Calculated properties

Ga₂HgSe₂Si₂ in R-3m, rhombohedral, start: r²SCAN; G₀W₀@r2SCAN; least direct gap by G0W0 from r2SCAN: 1.95 eV; excess of the least direct gap over the band gap by G0W0 from r2SCAN: 0.00 eV
GeO₆TiW in Cc, monoclinic, start: r²SCAN; G₀W₀@r2SCAN; least direct gap by G0W0 from r2SCAN: 2.56 eV; excess of the least direct gap over the band gap by G0W0 from r2SCAN: 0.02 eV
TaO(AsO4) in C2, start: r²SCAN; G₀W₀@r2SCAN; least direct gap by G0W0 from r2SCAN: 6.20 eV; excess of the least direct gap over the band gap by G0W0 from r2SCAN: 0.43 eV
GaN in P63mc; G₀W₀@r2SCAN; least direct gap by G0W0 from r2SCAN: 2.42 eV; excess of the least direct gap over the band gap by G0W0 from r2SCAN: 0.21 eV [measured: GaN (wurtzite, P63mc): band gap = 3.4 eV (at Γ)]
sodium niobium oxide NaNbO₂ in P6₃/mmc, hexagonal, start: r²SCAN; G₀W₀@r2SCAN; least direct gap by G0W0 from r2SCAN: 2.47 eV; excess of the least direct gap over the band gap by G0W0 from r2SCAN: 0.12 eV
F₂La₂N₄ in C2/m, monoclinic, start: r²SCAN; G₀W₀@r2SCAN; least direct gap by G0W0 from r2SCAN: 3.94 eV; excess of the least direct gap over the band gap by G0W0 from r2SCAN: 0.00 eV
AsHgLiS₄ in I-4, tetragonal, start: r²SCAN; G₀W₀@r2SCAN; least direct gap by G0W0 from r2SCAN: 3.17 eV; excess of the least direct gap over the band gap by G0W0 from r2SCAN: 0.03 eV
AlAs₄CuSi₂ in I-4, tetragonal, start: r²SCAN; G₀W₀@r2SCAN; least direct gap by G0W0 from r2SCAN: 1.43 eV; excess of the least direct gap over the band gap by G0W0 from r2SCAN: 0.00 eV
LiBO₂ (lithium metaborate) in I-42d, tetragonal; G₀W₀@r2SCAN; least direct gap by G0W0 from r2SCAN: 10.92 eV; excess of the least direct gap over the band gap by G0W0 from r2SCAN: 0.09 eV [measured: LiBO2 (P21/c): optical gap = 7.56 eV (vacuum-UV transmission cutoff)]
alpha-HgI2 in P42/nmc, start: r²SCAN; G₀W₀@r2SCAN; least direct gap by G0W0 from r2SCAN: 2.48 eV; excess of the least direct gap over the band gap by G0W0 from r2SCAN: 0.00 eV [measured: band gap = 2.13 eV (tetragonal, 300 K, direct)]
LaNiO₆Sb in P312, trigonal, start: r²SCAN; G₀W₀@r2SCAN; least direct gap by G0W0 from r2SCAN: 2.91 eV; excess of the least direct gap over the band gap by G0W0 from r2SCAN: 0.00 eV